Simulation summary

TaWMoN3 [R3], +1.5% biaxial strain in the (0001) plane
functional: optB88-vdW
density of states within about 0.2 eV of the Fermi energy: 0.529 states/eV per atom
E(ε) − E(0): 9.261 meV/atom
direction-averaged in-plane stress σip (positive for tension): 9.357 GPa

orthorhombic PdAsSe [Immm, orthorhombic], pressurized to 10 GPa
functional: PBE+D3(BJ)
density of states within about 0.2 eV of the Fermi energy: 0.485 states/eV per atom

CoCuGeSi [Pm], -1.6% uniaxial strain along [010]
functional: DFT (PBEsol)
first-shell Ge bond distance (max.): 2.746 Å
mean transverse strain ε_trans: 0.651 %

tetragonal tantalum monophosphide [I4₁md, tetragonal], under uniaxial strain of -2.4% in the [100] direction
functional: DFT (PBEsol)
average volume per atom: 15.3 Å³/atom

Sr2NbSnO6 [P4/mmm]
functional: SevenNet-l3i5 (machine-learned potential)
remark: without LO-TO splitting
highest-frequency Γ mode without LO–TO splitting: 632 1/cm

orthorhombic HInO₂ [Pmn2₁, orthorhombic], -3.6% equibiaxial strain in (001)
functional: DFT (PBE)
static dielectric constant: 11.9

orthorhombic NaLaHf₂O₆ [Cmmm, orthorhombic]
functional: MACE-MPA-0 (machine-learned potential)
bulk modulus: 159 GPa

NaBiS2 [R-3m]
functional: r2SCAN meta-GGA
computed VBM–CBM gap: 1.83 eV
observed: NaBiS2 (alloy, Fm-3m): band gap 1.4 eV (nanostructure, optical absorption)

TiMoN2O2 [C2/m], +0.5% biaxial strain in the (010) plane
functional: DFT (PBEsol)
E(ε) − E(0): 0.605 meV/atom
direction-averaged in-plane stress σip (positive for tension): 1.802 GPa

trigonal CdHgZnS₃ [P3m1, trigonal], -2% equibiaxial strain in (0001)
functional: DFT (PBE)
E(ε) − E(0): 6.366 meV/atom
direction-averaged in-plane stress σip (positive for tension): -1.988 GPa

rhombohedral MgCdSSe [R3m, rhombohedral], under uniaxial strain of -1.2% in the [0001] direction
functional: DFT (PBEsol)
average volume per atom: 25.2 Å³/atom

tetragonal IrCu₇ [P4/mmm, tetragonal]
functional: SevenNet-l3i5 (machine-learned potential)
remark: without LO-TO splitting
highest-frequency Γ mode without LO–TO splitting: 241 1/cm

orthorhombic PbCdSSe [Pmm2, orthorhombic]
functional: GLLB-SC
CBM effective mass: 0.36 m_0

trigonal AuAg₂Sb [P3m1, trigonal]
functional: PET-OMat-S (machine-learned potential)
ΔEf: 0.11 eV/atom

trigonal TaMoSSe₃ [P3m1, trigonal], -0.5% equibiaxial strain in (0001)
functional: PBE+D3(BJ)
strain along the (0001) plane normal: 0.135 %

trigonal GST147
functional: r2SCAN+rVV10
min. optical phonon freq. at Γ (imag. as negative): 11.22 1/cm

rocksalt argentous fluoride [Fm3̄m, cubic]
functional: PBEsol+SOC
remark: doubtful
density of states within about 0.2 eV of the Fermi energy: 0.236 states/eV per atom

orthorhombic Ni₂InSb [Pmm2, orthorhombic], pressurized to 4 GPa
functional: r2SCAN meta-GGA
average volume per atom: 16.1 Å³/atom

hexagonal TaNbC₂ [P6̄, hexagonal], pressurized to 5 GPa
functional: PET-OMat-S (machine-learned potential)
average volume per atom: 12.1 Å³/atom

CsCl-type LuAu, ε_biax = +3% in the (001) plane, all other strains zero
functional: r2SCAN meta-GGA
average distance from each atom to its closest neighbor: 3.100 Å
minimum first-shell distance around Lu: 3.100 Å
first-shell Lu bond distance (max.): 3.100 Å

orthorhombic Rb₂Co₃S₄ [Fmmm, orthorhombic]
functional: r2SCAN meta-GGA
ρ: 3.987 g cm⁻³
average distance from each atom to its closest neighbor: 2.455 Å
unit-cell edge length a: 5.737 Å
b lattice parameter: 9.784 Å
unit-cell parameter c: 14.13 Å
⟨dNN⟩ (Co site, 4-fold coordination): 2.200 Å

rhombohedral Cs₄GaNbBr₁₂ [R3̄m, rhombohedral], under uniaxial strain of -0.5% in the [11̄00] direction
functional: DFT (PBE)
E(ε) − E(0): 0.039 meV/atom
longitudinal stress in uniaxial tension (+) or compression (−): -0.045 GPa

trigonal Cd₅ZnO₆ [P3̄m1, trigonal]
functional: r2SCAN meta-GGA
average volume per atom: 12.6 Å³/atom

BiSbSe₃, ultrathin sheet, ε_biax = +2.4% in plane
functional: DFT-LDA
E(ε) − E(0): 9.257 meV/atom
average in-plane stress (tensile positive): 2.070 N/m